We ran MACE-MPA-0 (machine-learned potential) on FeRuCaP2 in I-4m2, no. 119 and found that its volume per atom is 16 Å^3/atom.
When Co4WNb5 in P4/mmm, no. 123 (-0.75% uniaxial strain along [001]) is calculated with DFT-HSE06, the volume per atom is 14 Å^3/atom.
We ran PET-OMAD-S (machine-learned potential) on WHfCSi in R3m, no. 160 (at 20 GPa) (remark: doubtful: it relaxed to a cell whose proportions differ from the given one's by over 8%) and found that its volume per atom is 13 Å^3/atom.
When BaAg2As2 in I4/mmm (+0.8% uniaxial strain along [001]) is calculated with optB88-vdW, the volume per atom is 24 Å^3/atom. Measurements on unstrained BaAg2As2 (I4/mmm) find a volume of 23.02 Å³/atom (295 K, diffraction).
When cubic FeBaO3 in Pm-3m, no. 221 (+2.4% uniaxial strain along [111]) is calculated with PET-OMat-S (machine-learned potential), the volume per atom is 13 Å^3/atom. In the lab, unstrained FeBaO3 (R3m) shows a volume of 13.08 Å³/atom (293 K, diffraction).
When ordered Zr2In0.5Ga0.5C in R-3m, no. 166 is calculated with DFT-r2SCAN, the volume per atom is 18 Å^3/atom.
We ran PET-MAD-S 1.6 (machine-learned potential) on Zr8SiC3 in R-3m (at 4 GPa) and found that its volume per atom is 18 Å^3/atom.
We ran rMS-RPBEl on NbBaS3 in Pm-3m, no. 221 and found that its volume per atom is 23 Å^3/atom.